Simulation summary

CuCo3TiTa (space group R3m, #160), under uniaxial strain of +2.4% in the [0001] direction
functional: HISS+SOC
volume: 12.4 Å3/atom

CaMgPH (space group R-3m)
functional: PET-MAD-S 1.6 (machine-learned potential)
volume: 18.6 Å3/atom

MnCo2Ge (space group Fm-3m)
functional: PBEsol
volume: 11.3 Å3/atom

Mo3W2Ta3 (space group Immm, #71), under uniaxial strain of +1.6% in the [010] direction
functional: r2SCAN
volume: 16.6 Å3/atom

PbZn8 (space group I4/mmm, #139)
functional: SevenNet-l3i5 (machine-learned potential)
volume: 17.3 Å3/atom

GaCr2C MAX phase, -2% (0001) biaxial strain
functional: r2SCAN
volume: 10.7 Å3/atom

beta-B2O3 (space group Cmc2_1, #36)
functional: HSE06
volume: 7.4 Å3/atom
measured: B2O3 (P3121): volume = 9.05 Å³/atom (diffraction)

MnCo3Al2Ga2 (space group P4/mmm), P4/mmm order with 17% unlike pairs
functional: PBEsol
volume: 11.7 Å3/atom

V2BiInO8 (space group I-4, #82)
functional: CHGNet 0.3.0+D3(BJ) (machine-learned potential)
volume: 12.1 Å3/atom

Pt2CoMo (space group P4/mmm, #123)
functional: PBEsol
volume: 13.8 Å3/atom

Hg3BeS4 (space group P-43m, #215)
functional: TPSS
volume: 23.2 Å3/atom

NiW8 (space group I4/mmm)
functional: r2SCAN
volume: 15.5 Å3/atom

CO2 (space group Pbcn, #60), external pressure of 3 GPa
functional: PET-MAD-S 1.6+D3(BJ) (machine-learned potential)
volume: 11.9 Å3/atom
measured: CO2 (Pa-3) at ambient pressure: volume = 14.82 Å³/atom (150 K, diffraction)

Cr3WTi2 (space group P4/mmm, #123)
functional: r2SCAN
volume: 14.3 Å3/atom

Bi6Ag2AuPd (space group P2, #3)
functional: MACE-MPA-0 (machine-learned potential)
volume: 27.1 Å3/atom

InB3SbAs3 (space group P1)
functional: PET-OMat-S (machine-learned potential)
volume: 18.5 Å3/atom